| compound | space group | case | observed | functional | remark | result |
|---|---|---|---|---|---|---|
| AuBiW$_2$O$_8$ (gold bismuth tungsten oxide) | P$\bar{1}$ | - | - | rVV10 | doubtful: it includes the strain energy of another functional's geometry | ΔH$_f$ -1.81 eV per atom |
| BiSbIn2O6 | R3 | - | - | DFT-PBEsol | - | CBM effective mass 1.20 m_e |
| Nb | Fddd | (010) plane strained biaxially by +1.5% | unstrained Nb (Im-3m): volume = 17.98 Å³/atom (diffraction) | optB88-vdW | - | atomic volume 18.6 Å³ per atom |
| WTi4C5 | I4/m | - | - | SCAN | - | near-Fermi-level density of states (DOS, window half-width ≈ 0.2 eV) 0.263 states/eV per atom |
| AlIn$_3$P$_3$Sb | Pm | - | - | hybrid DFT (HSE06) | - | calculated bandgap energy 0.88 eV |
| RbKAlF$_5$ (rubidium potassium aluminum fluoride) | Pmmm | +4.5% shear, axes [010] and [100] | - | DD-RSH-CAM+SOC | - | calculated lowest direct band-gap energy E$_{dir}$ 13.52 eV |
| YAgSeTe | R$\bar{3}$m | - | - | PET-OMat-S (machine-learned potential) | - | ΔH$_f$ -1.07 eV per atom |
| AgCuZn$_2$ intermetallic | Pmm2 | - | - | BEEF-vdW | - | near-Fermi-level density of states (DOS, window half-width ≈ 0.2 eV) 0.299 states/eV per atom; avg. Fermi velocity v$_F$ 11.28 10⁵ m/s |